A 2D sheet of C (Fmmm) (1L) was studied in rVV10, where its WF equals 4.28 eV. Experiment gives C (graphene, P63/mmc) a work function of 4.5 eV (monolayer, UPS). The (0001) facet of ω-Zr (P6/mmm) (thickness t = 11.4 Å) was studied in r2SCAN meta-GGA, where its WF equals 3.22 eV. Experiment gives Zr (P63/mmc) a work function of 4 eV (polycrystal, preferred literature value). Within DFT (PBEsol), the (0001) facet of hexagonal WSi2 (P6_222) (thickness t = 8.8 Å) is found to have a WF of 4.34 eV. Experimentally, WSi2 (I4/mmm) has a work function of 4.62 eV. The (010) surface of BiSb (P21/m) (8.9 Å film) was studied in DFT (PBE), where its WF equals 4.11 eV. The (11-20) surface of TaC (P63mc) (8.6 Å film) was studied in DFT-LDA, where its WF equals 4.63 eV. Experiment gives TaC (Fm-3m) a work function of 3.93 eV (298 K). The (10-10) facet of NiAs-type PtSb (P6_3/mmc) (thickness t = 3.7 Å) was studied in DFT (PBE), where its WF equals 5.03 eV. The (100) facet of MgAl2 (Cmcm) (thickness t = 6.2 Å) was studied in r2SCAN meta-GGA, where its WF equals 4.16 eV. Within DFT (PBE), the (010) surface of WIrO4 (Cmmm) (10.1 Å film) is found to have a WF of 4.77 eV. Within DFT (PBEsol), the (110) surface of MnFe2Co (P4mm) (5.9 Å film) is found to have a WF of 4.89 eV. The (101) facet of L10 NiFe (P4/mmm) (thickness t = 12.3 Å) was studied in DFT (PBE), where its WF equals 4.87 eV. The (010) surface of PtNiGe2 (P21/m) (7.2 Å film) was studied in PBE+rVV10L, where its WF equals 4.73 eV. The (010) surface of AuGa (Pnma) (3.7 Å film) was studied in DFT (PBEsol), where its WF equals 4.61 eV. Within DFT (PBE), Ta replacing Hf (TaHf) in a sheet of HfZrS4 (25% Ta doping) is found to have a WF of 5.35 eV. Within DFT (PBE), the (100) facet of CaNi2As2 (I4/mmm) (thickness t = 4.1 Å) is found to have a WF of 4.68 eV. Within DFT (PBEsol), the (110) surface of VFe (Pm-3m) (6.0 Å film) is found to have a WF of 4.67 eV. The (100) facet of NiB (Cmcm) (thickness t = 8.7 Å) was studied in DFT (PBE), where its WF equals 4.94 eV. Within optB86b-vdW, a (001) film of MoSi2 (about 8 Å thick, with As for the outermost Si) is found to have a WF of 4.83 eV. Within DFT-LDA, the (100) facet of CoNiSi4 (Pmmn) (thickness t = 7.5 Å) is found to have a WF of 5.08 eV. Within DFT (PBE), the (100) facet of PdNiGe (P4/nmm) (thickness t = 9.1 Å) is found to have a WF of 4.63 eV. The (001) facet of Cr2TiS4 (C2/m) (thickness t = 5.3 Å) was studied in r²SCAN+rVV10 (remark: doubtful), where its WF equals 4.76 eV. A 2D sheet of Janus PtSSe (5L) was studied in rev-vdW-DF2 (remark: doubtful), where its WF equals 4.48 eV. The (11-20) facet of InAlNSb (P3m1) (thickness t = 9.7 Å) was studied in r²SCAN+D3(BJ), where its WF equals 4.47 eV. The (010) facet of Ag2CuSn (P2_1/m) (thickness t = 4.6 Å) was studied in DFT (PBEsol), where its WF equals 4.48 eV. Within PW91, a 2D sheet of ZrTe2 is found to have a WF of 4.84 eV.